[HSEsol] beta-Ge₃N₄, neutral missing Ge atom, simulation box of 42 atoms: calculated electronic gap between occupied and empty levels = 1.576 eV, net spin magnetisation per cell = 4 Bohr magnetons, maximum site-projected spin moment = 0.638 Bohr magnetons
[PET-OMAD-S (machine-learned potential)] R8 Ge in R-3, (11-20) surface, 6.2 Å film, hydrogen-capped: E_surf with the bulk solid and H₂ molecules as reference states = 0.442 J m-2
[HSEsol] 2H-SnS2 in P-3m1, sheet, 3 layers: calculated minimum vertical band gap = 2.471 eV; vs experiment: bulk SnS2 (CdI2 type (C6), P-3m1): smallest direct gap = 2.88 eV (direct transition, optical absorption)
[DFT-PBE] TiSSe, free-standing 2D crystal (remark: doubtful): density of states within about 0.4 eV of the Fermi energy = 0.231 states/eV per atom
[PET-MAD-S 1.6 (machine-learned potential)] PdTe2 in P-3m1, (11-20) surface, 8.1 Å film: surface energy γ = 0.6 J m-2
[DFT-PBEsol] (001) orthorhombic IrSi surface, 12.6 Å thick film: electron work function = 4.9 eV; vs experiment: IrSi (Pnma): work function = 5.08 eV (photoemission in UHV)
[HSE06@PBE] α-GeS, free-standing 2D crystal, 4L: VBM depth below vacuum = 5.2 eV; vs experiment: GeS (orthorhombic (GeS-type, Pnma)): ionisation energy = 5.7 eV (photoemission)
[DFT-PBE] (100) Zn₃Ge surface in I4/mmm, 4.0 Å thick film: surface energy γ = 0.7 J m-2
[MACE-MPA-0 (machine-learned potential)] NiCu in Pm3̄m: volume = 11 Å³/atom
[DFT-PBE] Hf2CSi in Pmn21, (100) surface, 4.8 Å film (remark: doubtful: it includes the strain energy of another functional's geometry): surface energy γ = 2.5 J m-2
[PBE+D4] (112̄0) CSi₃ surface in R3m, 10.0 Å thick film: electron work function = 4.7 eV
[PW91] (112̄0) TiSiC₂ surface in P6₃mc, 6.4 Å thick film: VBM depth below vacuum = 4.2 eV
[DFT (LDA)] CaCu₂Si₂ in I4/mmm: density of states within about 0.2 eV of the Fermi energy = 0.306 states/eV per atom
[DFT-PBE] (110) VCoSi surface in F4̄3m, 11.5 Å thick film: average nearest-neighbour interatomic distance = 2.294 Å, slab thickness d between the centres of the outermost atoms = 9.495 Å, shortest nearest-neighbor distance = 2.249 Å
[DFT-r2SCAN] HfSnZr2O8, sheet: calculated energy band gap = 3.4 eV
[DFT-r2SCAN] CuCrS₂ in R3m, Ni incorporated on the Cr sublattice, substituted fraction x = 1/7 (remark: doubtful: the moment doesn't fit the electron count, so bands are partly filled on this k-mesh): calculated max. energy gap near E_F = 0.744 eV, calculated electronic gap between occupied and empty levels = 0.000 eV; vs experiment: CuCrS2 (R3m): band gap = 0.83 eV (nanostructure, UV-vis-NIR absorption)
[HSE06@PBE] M-type LuTaO4 in C2/c, (010) surface, 5.4 Å film: electron affinity χ = 2.8 eV
[DFT (LDA)] BiTaS₂Se₂ in Cm, free-standing 2D crystal, 1 ML: electron work function = 5.8 eV
[DFT (LDA)] AlN in Fm-3m, (110) surface, 21.5 Å film (remark: doubtful: it includes the strain energy of another functional's geometry): surface energy γ = 3.8 J m-2
[DFT-PBE] ordered SnSe₀.₂₅S₁.₇₅, free-standing 2D crystal (remark: doubtful: it includes the strain energy of another functional's geometry): heat of formation = -0.3 eV/atom
[PW91] ordered Sn₀.₅Ge₀.₅ in P6₃/mmc (remark: doubtful): density of states within about 0.2 eV of the Fermi energy = 0.496 states/eV per atom
[PET-MAD-S 1.6 (machine-learned potential)] (112̄0) ordered Ga₀.₅Al₀.₅N surface in P3m1, 7.9 Å thick film: surface energy γ = 2.2 J m-2
[PBE+D3(BJ)] (010) orthorhombic ZnSiN₂ surface, 12.6 Å thick film: calculated energy band gap = 2.6 eV
[DFT-PBE] RhCuAl₄ in I422: density of states within about 0.4 eV of the Fermi energy = 0.419 states/eV per atom
[DFT-PBE] Ba3SrO4 in Pm-3m: average electron effective mass = 0.51 m_0
[DFT-PBEsol] (112̄0) CuPt-ordered InAs₀.₅Sb₀.₅ surface, 6.7 Å thick film: electron affinity χ = 4.5 eV
[PET-OMat-S (machine-learned potential)] Ge₃Si₁₁ in Cm, neutral missing Si atom (site 9 of 11), 56-atom supercell, Ge-rich conditions: E_f = 3.1 eV
[DFT-r2SCAN] TlInHfZrO₆ in Cm: calculated energy band gap = 3.1 eV
[optB88-vdW] WAl₅ in P6₃22: density of states within about 0.4 eV of the Fermi energy = 0.181 states/eV per atom
[DFT-r2SCAN] CaMg₂ in P6₃/mmc: volume = 28 Å³/atom; vs experiment: volume = 28.74 Å³/atom (293 K, diffraction)
[LAK] ordered AlAs₀.₂Sb₀.₈ in Cm: heat of formation = -0.3 eV/atom
[DFT-PBEsol] ZrCoBi in F-43m: volume = 19 Å³/atom